Computed values

GW (G₀W₀@HSE06) predicts that KTaF6 [P42/mcm] (on the lattice of AgTaF6) has a calculated electronic band gap of 11.5 eV.
HSE06 hybrid DFT predicts that α-Ta (+2.4% axial strain along [111] at fixed cross-section) has a calculated electronic band gap of 0.0 eV. Experiment gives unstrained Ta (Im-3m) a band gap of 0 eV (a metal, no gap).
HSE06 hybrid DFT predicts that Hf$_2$TiGeC$_4$ [P3m1] has a calculated electronic band gap of 1.6 eV.
HSE06 hybrid DFT gives CaCdSn$_3$O$_8$ [Cm] a calculated electronic band gap of 3.6 eV.
HSE06 hybrid DFT predicts that K$_2$ZnSnSeTe$_3$ [Cm] has a calculated electronic band gap of 0.7 eV.
r2SCAN meta-GGA gives Ru3CuAl2 [P3m1] a calculated electronic band gap of 0.0 eV.
vdW-DF3-opt1 gives Zn$_2$NH [R$\bar{3}$m] a calculated electronic band gap of 0.0 eV.
r2SCAN meta-GGA gives Ge$_2$Si [I$\bar{4}$m2] a calculated electronic band gap of 0.7 eV.
DFT (PBEsol) gives Ge3Se4 [Pbam] a calculated electronic band gap of 0.0 eV.
DFT (PBEsol) gives AgCu$_2$SbS$_4$ [I$\bar{4}$2m] a calculated electronic band gap of 0.0 eV.
AM05 predicts that CaMg$_2$Au$_2$ [I4/mmm] has a calculated electronic band gap of 0.0 eV.
TASK predicts that SeO$_2$ [Pmc2$_1$] has a calculated electronic band gap of 4.7 eV.